First-principles data

Sc3HfN (R-3m) / DFT-r2SCAN (remark: the magnetic order is undecided) / maximum local magnetic moment 0.49 μ_B / magnitude of the spin polarisation of the Fermi-level density of states 0.00 % / energy of the lowest non-ferromagnetic order relative to the ferromagnetic state -6 meV per magnetic atom
V₂Ni₃O₈ (P4₃32) / r2SCAN+U (remark: the magnetic order is undecided) / maximum local magnetic moment 1.68 μ_B / magnetization 0.50 T / energy of the lowest non-ferromagnetic order relative to the ferromagnetic state 0.0 meV per magnetic atom; vs experimental value: V2Ni3O8 (Cmce): ordered moment 2.4 μB (single crystal, for Ni, 0.1 K, single-crystal neutron diffraction)
Mn₆NiCu₅O₁₆ (C222₁) / r2SCAN+U / maximum local magnetic moment 3.01 μ_B / magnetization 0.61 T / magnitude of the spin polarisation of the Fermi-level density of states 100 % / energy of the lowest non-ferromagnetic order relative to the ferromagnetic state -10 meV per magnetic atom
Ba₄Na₃SiO (I4/mcm) / r2SCAN+rVV10 / maximum local magnetic moment 0.04 μ_B / magnetization 0.03 T / magnitude of the spin polarisation of the Fermi-level density of states 16 %
NiVSi (Pnma) / DFT-r2SCAN / maximum local magnetic moment 1.33 μ_B / magnetization 0.00 T / magnitude of the spin polarisation of the Fermi-level density of states 0.00 % / energy of the lowest non-ferromagnetic order relative to the ferromagnetic state -42 meV per magnetic atom
MnHf2Te2 (I4/mmm) / DFT-r2SCAN / maximum local magnetic moment 3.82 μ_B / magnetization 0.00 T / magnitude of the spin polarisation of the Fermi-level density of states 0.00 % / energy of the lowest non-ferromagnetic order relative to the ferromagnetic state -5 meV per magnetic atom
Cr₃MoC₂N₂ (Fmm2) / DFT-r2SCAN (remark: the magnetic order is undecided) / maximum local magnetic moment 0.91 μ_B / magnetization 0.00 T / magnitude of the spin polarisation of the Fermi-level density of states 0.00 %
Au₅IrRb₆Sb₄ (P2/m) / r2SCAN+rVV10 / maximum local magnetic moment 0.88 μ_B / magnetization 0.00 T / energy of the lowest non-ferromagnetic order relative to the ferromagnetic state -6 meV per magnetic atom
Ag₃As₂O₇ (C2/c) / DFT-r2SCAN / maximum local magnetic moment 0.38 μ_B / magnetization 0.00 T / energy of the lowest non-ferromagnetic order relative to the ferromagnetic state -18 meV per magnetic atom
MnNiF₈ (P2/c) / r2SCAN+rVV10 / maximum local magnetic moment 2.25 μ_B / magnetization 0.00 T / energy of the lowest non-ferromagnetic order relative to the ferromagnetic state -2 meV per magnetic atom
Al₇MnAg₁₆SiB₇O₃₂ (P1) / DFT-r2SCAN (remark: the magnetic order is undecided) / maximum local magnetic moment 3.77 μ_B / magnetization 0.08 T / energy of the lowest non-ferromagnetic order relative to the ferromagnetic state -1 meV per magnetic atom
ThCoO₃ (Pnma) / r2SCAN+U / maximum local magnetic moment 2.57 μ_B / magnetization 0.00 T / energy of the lowest non-ferromagnetic order relative to the ferromagnetic state -55 meV per magnetic atom
FeCo₂Si (F4̄3m) / DFT-r2SCAN / maximum local magnetic moment 2.22 μ_B / magnetization 1.43 T / magnitude of the spin polarisation of the Fermi-level density of states 44 % / energy of the lowest non-ferromagnetic order relative to the ferromagnetic state 109 meV per magnetic atom; vs experimental value: FeCo2Si (Fm-3m): saturation magnetisation 1.546 T (bulk); FeCo2Si (L2_1 full Heusler, Fm-3m): ordered moment 2.6 μB (for Fe, 300 K, XMCD at L2)
AlVB₄ (Immm) / DFT-r2SCAN / maximum local magnetic moment 0.88 μ_B / magnetization 0.00 T / magnitude of the spin polarisation of the Fermi-level density of states 0.00 % / energy of the lowest non-ferromagnetic order relative to the ferromagnetic state -40 meV per magnetic atom
GaTi₄Ge (Pmma) / DFT-r2SCAN (remark: the magnetic order is undecided) / maximum local magnetic moment 0.19 μ_B / magnetization 0.06 T / magnitude of the spin polarisation of the Fermi-level density of states 13 % / energy of the lowest non-ferromagnetic order relative to the ferromagnetic state 2 meV per magnetic atom
Ni(NO₃)₂·2H₂O (P2₁/c) / r2SCAN+U+rVV10 (remark: the magnetic order is undecided) / maximum local magnetic moment 1.72 μ_B / magnetization 0.17 T / energy of the lowest non-ferromagnetic order relative to the ferromagnetic state 0.0 meV per magnetic atom
CaIrO3 (Cmcm) / DFT-r2SCAN (remark: the magnetic order is undecided) / maximum local magnetic moment 0.41 μ_B / magnetization 0.00 T / energy of the lowest non-ferromagnetic order relative to the ferromagnetic state -2 meV per magnetic atom; vs experimental value: saturation moment per atom 0.008 μB (polycrystal, 5 K, SQUID magnetometry)
CoNb₁₄B₃₀ (P6/mmm) / DFT-r2SCAN / maximum local magnetic moment 1.76 μ_B / magnetization 0.00 T / magnitude of the spin polarisation of the Fermi-level density of states 0.00 % / energy of the lowest non-ferromagnetic order relative to the ferromagnetic state -34 meV per magnetic atom
Ta3Co16 (R3) / DFT-r2SCAN / maximum local magnetic moment 1.93 μ_B / magnetization 1.21 T / magnitude of the spin polarisation of the Fermi-level density of states 54 % / energy of the lowest non-ferromagnetic order relative to the ferromagnetic state 89.2 meV per magnetic atom
Zn30SiTe29 (P1) / DFT-r2SCAN (remark: the magnetic order is undecided) / maximum local magnetic moment 0.16 μ_B / magnetization 0.01 T / magnitude of the spin polarisation of the Fermi-level density of states 21 %
Ba₄RbO₄ (I4/mmm) / DFT-r2SCAN (remark: the magnetic order is undecided) / maximum local magnetic moment 0.06 μ_B / magnetization 0.02 T / magnitude of the spin polarisation of the Fermi-level density of states 56 %
W₄VMnSe₁₂ (P1) / r2SCAN+rVV10 / maximum local magnetic moment 2.74 μ_B / magnetization 0.00 T / magnitude of the spin polarisation of the Fermi-level density of states 38 %
EuBaO₂ (R3̄m) / DFT-r2SCAN (remark: the magnetic order is undecided) / maximum local magnetic moment 6.56 μ_B / magnetization 0.00 T / magnitude of the spin polarisation of the Fermi-level density of states 0.00 % / energy of the lowest non-ferromagnetic order relative to the ferromagnetic state -1 meV per magnetic atom
Be₂OsV (I4/mmm) / DFT-r2SCAN / maximum local magnetic moment 1.06 μ_B / magnetization 0.00 T / magnitude of the spin polarisation of the Fermi-level density of states 0.00 % / energy of the lowest non-ferromagnetic order relative to the ferromagnetic state -70.7 meV per magnetic atom